{"compound": "SrTiP2O8", "space_group": "C2/m", "method": "HISS", "theoretical direct band gap [eV]": 5.178}
{"compound": "Cd3ZnSe4", "space_group": "R3m", "system": "on the lattice of Cd3ZnS4", "method": "HSE06 hybrid DFT", "theoretical direct band gap [eV]": 1.897}
{"compound": "Mg3CdTeS3", "space_group": "R3m", "system": "ε_[11-20] = -1%, uniaxial", "method": "SCAN+rVV10", "theoretical direct band gap [eV]": 2.082}
{"compound": "CaCdZn2S4", "space_group": "Amm2", "system": "ε_[100] = -0.75%, uniaxial", "method": "r2SCANh", "theoretical direct band gap [eV]": 2.781}
{"compound": "HfSiGe2O8", "space_group": "Cmmm", "method": "r2SCAN meta-GGA", "theoretical direct band gap [eV]": 3.054}
{"compound": "Li2Tl2STe3", "space_group": "C2", "system": "ε_biax = +0.5% in the (001) plane", "method": "SCAN", "theoretical direct band gap [eV]": 0.854}
{"compound": "O", "space_group": "Cmcm", "system": "at 3 GPa", "method": "DD-r2SCANH", "theoretical direct band gap [eV]": 1.959}
{"compound": "CsTlIn2I4", "space_group": "P2/m", "system": "+1% uniaxial strain along [010], other dimensions held", "method": "HSE06 hybrid DFT", "theoretical direct band gap [eV]": 2.784}
{"compound": "ordered Ga0.5Al0.5As", "space_group": "Pmc2_1", "method": "HSE06 hybrid DFT", "theoretical direct band gap [eV]": 1.840}
{"compound": "GaAl2N3", "space_group": "P6_3mc", "expt.": "GaAl2N3 (alloy, P63mc): band gap 4.87 eV (film, optical transmittance and reflectance)", "method": "HSE03", "theoretical direct band gap [eV]": 4.336}
{"compound": "GaScAl2N4", "space_group": "Cm", "method": "DD-PBE0", "theoretical direct band gap [eV]": 3.321}
{"compound": "KNaTeBr6", "space_group": "P312", "system": "+1% uniaxial strain along [11-20]", "method": "B3PW91", "theoretical direct band gap [eV]": 3.725}
{"compound": "LiZrRuSb", "space_group": "F-43m", "method": "MN12-SX", "theoretical direct band gap [eV]": 2.467}
{"compound": "NaSbSe3", "space_group": "C2/m", "system": "fixed NaPSe3 cell", "method": "HISS+SOC", "theoretical direct band gap [eV]": 1.740}
{"compound": "Y2PdZnO6", "space_group": "R-3", "method": "DFT (PBEsol)", "theoretical direct band gap [eV]": 1.676}
{"compound": "thenardite-type cadmium orthosilicate", "method": "DFT (PBEsol)", "theoretical direct band gap [eV]": 1.688}